DFT results

1. Hg2 Pb1 Te4 Zn1 (space group P-4m2): r²SCAN volume 36.3 Å³/atom
2. Fe5 Hf1 (space group F-43m), at 5 GPa: HISS volume 13.5 Å³/atom
3. Pd3Ag2AuO6 (space group P2/m): HSE06 volume 13.7 Å³/atom
4. Au4 K1 Nb2 S8 Tl1 (space group Pm): PET-MAD-S 1.6 (machine-learned potential) volume 26.6 Å³/atom
5. Ge3 O4 Sn1 (space group R3): rMS-RPBEl volume 16.2 Å³/atom
6. Al1 In5 Ir4 Ni2 (space group I4/mmm): r²SCAN-L volume 16.0 Å³/atom
7. Al5 Cu1 (space group P4/mmm): PBEsol volume 15.1 Å³/atom
8. Ca2 In1 Pd2 (space group Immm): r²SCAN volume 23.0 Å³/atom
9. K2CrH5 (space group P4/mmm): HISS (remark: not the ground state) volume 16.0 Å³/atom
10. As1 In1 O4 (space group C222_1): PBEsol (remark: doubtful: it relaxed to a cell whose proportions differ from the given one's by over 8%) volume 15.1 Å³/atom
11. N1 Ni3 (space group P-6m2): r²SCAN volume 9.5 Å³/atom
12. RuPdAs (space group P4/nmm): r²SCAN volume 15.7 Å³/atom
13. Sc6InGa2S3 (space group C2/m): MACE-MPA-0 (machine-learned potential) volume 19.9 Å³/atom
14. Pt (space group Fm-3m): vdW-DF2 volume 17.3 Å³/atom; vs experiment: volume = 15.08 Å³/atom (diffraction)
15. Al2 Cr1 Cu2 W1 (space group P4mm): PBEsol volume 13.1 Å³/atom
16. Sb1 Sr1 Ti1 (space group I4/mmm), +1% equibiaxial strain in (110): PBEsol volume 27.2 Å³/atom
17. Bi1 Ga1 In4 P4 (space group Imm2): LDA volume 25.8 Å³/atom
18. Cu1 La3 (space group P4/mmm): PET-OMat-S (machine-learned potential) volume 30.3 Å³/atom
19. Al3 Ga2 P5 (space group Cm): PBEsol volume 20.3 Å³/atom
20. Ga5AlPSb5 (space group P3m1): PET-OMat-S (machine-learned potential) volume 28.5 Å³/atom
21. Ge1 Sn1 (space group Pmna): HSE06 volume 28.7 Å³/atom
22. CsMgH2F (space group P4/mmm): SOGGA volume 14.6 Å³/atom
23. Ba1 Ca2 Pt1 Sr1 (space group P4/mmm): PBEsol volume 38.7 Å³/atom
24. Al2 N5 Sc2 Y1 (space group R3m), +3% equibiaxial strain in (0001): PBEsol volume 11.1 Å³/atom
25. PtRhCu10 (space group C2/m): HISS volume 12.4 Å³/atom
26. MgLa2 (space group Cmcm): PBEsol volume 31.6 Å³/atom
27. Nb2 Ta1 W3 (space group Amm2): PET-OMAD-S (machine-learned potential) volume 16.6 Å³/atom
28. La1 Pb3 Pt1 (space group I4mm): PBEsol volume 27.9 Å³/atom
29. Bi1 Cu1 O8 W2 (space group P1), +1% equibiaxial strain in (001): PBEsol volume 13.4 Å³/atom; vs experiment: unstrained Bi1 Cu1 O8 W2 (P1): volume = 13.12 Å³/atom (diffraction)
30. BaSrZnMoO6 (space group F-43m): HSE06 volume 12.9 Å³/atom
31. Na2HgSiS3Se (space group Cm): PBEsol+D3 volume 22.2 Å³/atom
32. antiperovskite Cr3PtN: PET-OMat-S (machine-learned potential) volume 11.7 Å³/atom